First-principles data

Crystal	Space group	System	Functional	Remark	Result	measured
SrAuAs	P-6m2	-1.2% biaxial strain in the (0001) plane	DFT-LDA	-	mean atomic volume 23.3 Å³ per atom	-
CsRbH2Cl4	I422	-	MACE-MPA-0 (machine-learned potential)	-	wavenumber of the lowest-lying optical phonon at the Brillouin zone centre (negative if imaginary) 32.44 cm-1	-
K2SnI6	P4/mnc	-	GGA-PBEsol	-	ΔE relative to Fm-3m -25.73 meV/atom	-
TbSF	P4/nmm	-	GGA-PBEsol	-	cell parameter a 3.754 Å; cell parameter along the c axis 6.811 Å; calculated density 7.266 g/cm^3; average nearest-neighbor distance 2.557 Å	a = 3.81, c = 6.839 Å (single crystal, 293 K, single-crystal X-ray diffraction), density 7.04 g/cm³ (tetragonal PbFCl type, X-ray density)
MgSc2GeO6	R3	-	DSH	-	calculated E_g^dir 7.406 eV	-
CoCu3Al8	C222	-	MACE-MPA-0 (machine-learned potential)	-	wavenumber of the lowest-lying optical phonon at the Brillouin zone centre (negative if imaginary) 74.21 cm-1	-
LiSeO2F	P2_1/m	-	SevenNet-0 (machine-learned potential)	doubtful: it relaxed to a cell whose proportions differ from the given one's by over 8%	formation enthalpy -1.54 eV/atom	-
In3GaAl3N7	R3m	-	GGA-PBEsol	-	directional harmonic mean hole mass ⟨1/m_h*⟩⁻¹ 0.441 m_e	-
Cr8InGa	P4/m	-	MS-B86bl	-	near-Fermi-level density of states (DOS, window half-width ≈ 0.2 eV) 0.108 states/eV per atom; largest atomic spin magnetic moment 1.955 μB	-
W2RuCo3	R-3m	-	PET-OMat-S (machine-learned potential)	-	elastic constant C44 115.6 GPa; isotropic Poisson ratio (VRH) 0.303; v_L (polycrystal) 5.401 km/s; transverse sound velocity v_t of the polycrystalline aggregate 2.871 km/s; Debye characteristic temperature from elastic data 408.6 K	-
Ti4ZrFe5	P4/mmm	on the lattice of Hf4ZrFe5	DFT-LDA	-	net magnetization 0.00 Bohr magnetons per atom	-
scandium monosilicide	Pnma	-	r2SCAN+SOC	-	formation enthalpy -0.88 eV/atom	-
W2Pt4CuNi	P4/nmm	-	GGA-PBEsol	-	formation enthalpy -0.22 eV/atom	-
C8H8N2O2	C2/c	at 3 GPa	GW (G0W0@PBEsol)	-	calculated energy gap 4.08 eV	-
Zr2FeIn3	P6_3/mmc	-	MACE-MPA-0 (machine-learned potential)	not the ground state	formation enthalpy -0.03 eV/atom	-
Na2CdSiSeS3	P2	-	SOGGA11-X	doubtful: it includes the strain energy of another functional's geometry	E − E(Cm ordering) -0.960 meV/atom	-
Ta2CrFe	Pm-3m	-	PBEsol+DMFT	-	largest lasting magnetic moment of any d shell in the paramagnetic regime 0.421 μB; maximum instantaneous local moment of a d shell 1.843 μB; quasi-particle mass in units of the bare band mass 1.380	-
GdNiPd3In	R3m	-	MGGAC	-	near-Fermi-level density of states (DOS, window half-width ≈ 0.2 eV) 0.502 states/eV per atom; electron spin polarization in an energy window around E_F 19.64 %; largest atomic spin magnetic moment 6.897 μB	-
Al4InP2Sb3	Imm2	-0.75% uniaxial strain along [001]	GGA-PBEsol	-	m_e* 0.39 m_e	-
CsMg3CdP3	Pmm2	-	DFT-LDA	-	m_e* 0.32 m_e	-
CaCuO2	Cmmm	+3% biaxial strain in the (010) plane	r²SCAN	-	cell parameter a 5.554 Å; lattice parameter b 10.91 Å; cell parameter along the c axis 3.244 Å; calculated density 4.584 g/cm^3; average nearest-neighbor distance 2.080 Å; smallest first-neighbour distance of oxygen 1.945 Å	-
ScSF	Pmmn	-	HSE06+D3	-	calculated energy gap 2.73 eV	-
C2N2Se	Cmce	at 4 GPa	HSE06+D3(BJ)	without LO-TO splitting	ω_max(Γ) 2343 cm-1	-
In2Al5As4P3	R3m	at 1 GPa	HSE	-	mean atomic volume 23.0 Å³ per atom	-